Calculated properties

At the PBEsol level, NbTi2MoN4 (space group P4/mmm) (at 2 GPa) shows a length of lattice vector a of 3.021 Å, a c-axis length of 8.519 Å, a crystal density of 7.273 g/cm^3, a mean NN distance of 2.111 Å, a minimum first-shell coordination distance d<sub>min</sub> of Ti of 2.080 Å and a maximum distance from Ti to its first-shell neighbors of 2.179 Å.
According to PBEsol, CuPt-ordered In<sub>0.5</sub>Ga<sub>0.5</sub>P ([0001] axis strained uniaxially by +1.5%) has a length of lattice vector a of 3.985 Å, a c-axis length of 19.97 Å, a crystal density of 4.469 g/cm^3, a mean NN distance of 2.413 Å, a minimum first-shell coordination distance d<sub>min</sub> of Ga of 2.365 Å and a maximum distance from Ga to its first-shell neighbors of 2.421 Å.
At the PBEsol level, FeMn<sub>3</sub>Zn<sub>4</sub> (space group P4/mmm) shows a length of lattice vector a of 5.280 Å, a c-axis length of 3.596 Å, a crystal density of 7.988 g/cm^3, a mean NN distance of 2.588 Å, a minimum first-shell coordination distance d<sub>min</sub> of Mn of 2.592 Å and a maximum distance from Mn to its first-shell neighbors of 2.640 Å.
Measurements on LiFePO4 (Pnma) find a = 10.336, b = 6.006, c = 4.693 Å (293 K, diffraction, on the paper's own axes) and a density of 3.6 g/cm³ (olivine, theoretical density). At the PBE level, LiFePO4 (space group Pnma) (remark: not the ground state) shows a length of lattice vector a of 10.41 Å, a b of 6.036 Å, a c-axis length of 4.733 Å, a crystal density of 3.522 g/cm^3, a mean NN distance of 1.705 Å and a minimum first-shell coordination distance d<sub>min</sub> of Fe of 2.058 Å.
In the lab, Ta2O5 (phase not stated) shows a density of 8.2 g/cm³ (printed as specific gravity). According to PBE, Ta2O5 (space group Pmmn) has a length of lattice vector a of 3.870 Å, a b of 13.13 Å, a c-axis length of 3.905 Å, a crystal density of 7.398 g/cm^3, a mean NN distance of 1.923 Å and a minimum first-shell coordination distance d<sub>min</sub> of Ta of 1.884 Å.
Experiment gives Re3B (Cmcm) a = 2.89, b = 9.313, c = 7.258 Å (diffraction, on the paper's own axes). Experiment gives unstrained Re3B (Cmcm) a density of 19.66 g/cm³ (X-ray density). According to r²SCAN, Re<sub>3</sub>B (space group Cmcm) (-1% isotropic strain within the (001) plane) has a length of lattice vector a of 2.872 Å, a b of 9.258 Å, a c-axis length of 7.362 Å, a crystal density of 19.32 g/cm^3, a mean NN distance of 2.215 Å and a minimum first-shell coordination distance d<sub>min</sub> of B of 2.202 Å.
At the PBE level, Si4GeC3 (space group P-43m) (+0.5% uniaxial strain along [111]) shows a length of lattice vector a of 4.701 Å, a crystal density of 3.532 g/cm^3, a mean NN distance of 2.009 Å, a minimum first-shell coordination distance d<sub>min</sub> of Ge of 2.226 Å, a maximum distance from Ge to its first-shell neighbors of 2.228 Å and an average lateral strain of -0.090 %.
In experiments on unstrained Pd4Se (P-421c), a = 5.23, c = 5.643 Å and the density is 10.74 g/cm³ (pycnometry). According to r²SCAN, Pd<sub>4</sub>Se (space group P-42<sub>1</sub>c) (+0.5% isotropic strain within the (001) plane) has a length of lattice vector a of 5.304 Å, a c-axis length of 5.658 Å, a crystal density of 10.53 g/cm^3, a mean NN distance of 2.479 Å, a minimum first-shell coordination distance d<sub>min</sub> of Pd of 2.479 Å and a maximum distance from Pd to its first-shell neighbors of 3.163 Å.
According to r2SCAN+D3(BJ), HfSn<sub>3</sub>S<sub>8</sub> (space group C2/m) (+1% isotropic strain within the (100) plane) has a length of lattice vector a of 13.36 Å, a b of 3.681 Å, a c-axis length of 12.82 Å, a crystal density of 4.718 g/cm^3, a mean NN distance of 2.564 Å and a minimum first-shell coordination distance d<sub>min</sub> of S of 2.549 Å.
According to PBEsol, SrPbCuO<sub>3</sub> (space group Imm2) (P = 5 GPa) has a length of lattice vector a of 3.436 Å, a b of 3.890 Å, a c-axis length of 12.51 Å, a crystal density of 8.070 g/cm^3, a mean NN distance of 2.107 Å and a minimum first-shell coordination distance d<sub>min</sub> of Sr of 2.467 Å.
According to PBEsol, WGa<sub>4</sub> (space group Immm) (remark: doubtful) has a length of lattice vector a of 3.934 Å.
According to PBEsol, Sn3SiO8 (space group R-3) (+1.6% biaxial strain in the (0001) plane) has a length of lattice vector a of 7.018 Å, a c-axis length of 8.746 Å, a crystal density of 6.840 g/cm^3, a mean NN distance of 1.927 Å, a minimum first-shell coordination distance d<sub>min</sub> of Sn of 2.036 Å and a maximum distance from Sn to its first-shell neighbors of 2.187 Å.
At the PBE level, Tm2FeC4 (space group Ibam) shows a length of lattice vector a of 7.439 Å, a b of 9.423 Å and a c-axis length of 4.972 Å.
At the PBEsol level, Au<sub>2</sub>In<sub>3</sub>Sb (space group R3m) shows a length of lattice vector a of 4.635 Å, a c-axis length of 23.17 Å, a crystal density of 9.940 g/cm^3, a mean NN distance of 2.835 Å, a minimum first-shell coordination distance d<sub>min</sub> of Au of 2.806 Å and a maximum distance from Au to its first-shell neighbors of 2.971 Å.
Experiment gives AlSb (F-43m) a density of 4218 kg/m³, or 4.218 g/cm³ (298 K). According to PBEsol, aluminum antimonide (space group I-4m2) has a length of lattice vector a of 5.426 Å, a c-axis length of 3.090 Å, a crystal density of 5.430 g/cm^3, a mean NN distance of 2.821 Å and a minimum Al–neighbor distance d<sub>min</sub> of 2.821 Å.
According to PBEsol, ordered Cd<sub>0.5</sub>Zn<sub>0.5</sub>Te (space group P3m1) has a length of lattice vector a of 4.422 Å, a c-axis length of 14.66 Å, a crystal density of 5.794 g/cm^3 and a mean NN distance of 2.693 Å.